Calculated properties

Calculations on fcc Ru with SCAN yield a D(E) averaged from about 0.2 eV below to about 0.2 eV above EF of 1.007 states/eV per atom and a ⟨vF⟩ of 7.116 10⁵ m/s. With PBEsol, we obtain for V2O3 in R-3m (at 2 GPa) a calculated bandgap of 0.0 eV. When V2O3 (C2/c) at ambient pressure is measured, the band gap is 0.6 eV (at an unstated temperature). With PBE, we obtain for ordered Ga0.5Al1.5O3 in R-3 (+1% uniaxial strain parallel to [11-20]) a cell length a of 4.873 Å, a cell parameter along the c axis of 26.47 Å, a density ρ of 4.485 g/cm³, an average nearest-neighbor distance of 1.885 Å, a minimum first-shell coordination distance d_min of Al of 1.875 Å and a d_max from Al to its first coordination shell of 2.039 Å. Calculations on CuSiSb2 in P4/mmm with PBEsol yield a V/N of 19 Å³ per atom. Calculations on RuNiAl2 in P4/mmm (biaxially strained by -1% in the (110) plane) with PBEsol yield a V/N of 12 Å³ per atom. With PBEsol, we obtain for CdZn6Se3Te4 in R3m (+3% biaxial strain in the (0001) plane) (remark: doubtful: the gap is so narrow that the bands may be inverted) a hole effective mass (harmonic mean over directions) of 0.199 m₀. With MACE-MPA-0 (machine-learned potential), we obtain for Ga4SnO8 in C2/m a bulk modulus of 137 GPa. With PBEsol, we obtain for ordered Sc0.5Ga0.5N in P4/mmm a V/N of 10 Å³ per atom. With rev-vdW-DF2, we obtain for ordered PbS0.6Te0.4 in I4/mmm a ΔEf of -0.6 eV per atom. Calculations on rock-salt AgCl in Fm-3m (+3% biaxial strain in the (110) plane, other dimensions held) with RPBE yield a total energy per atom referenced to zero strain of 8.397 meV per atom and a mean in-plane stress σ∥ (positive = tensile) of 1.577 GPa. Calculations on AuSb4 in C2/c with PBE yield a D(E) averaged from about 0.2 eV below to about 0.2 eV above EF of 0.448 states/eV per atom. Calculations on Hf3Mo3C2N4 in P-3m1 with r2SCAN yield a V/N of 11 Å³ per atom.